Benchmark for CrGeTe3 (R-3)

Lattice thermal conductivity at 300 K
- calculated, r²SCAN+rVV10: 8.5 W/(m K)
- measured: 1.4 W/(m K) (thermal conductivity, polycrystal, 95% dense, 295 K, laser flash)

Mean speed of sound
- calculated, r²SCAN+rVV10: 1.98 km/s
- measured: 1.985 km/s (polycrystal, Debye average of longitudinal and transverse speeds)
- measured: 1.693 km/s (polycrystal, Debye average of longitudinal and transverse speeds)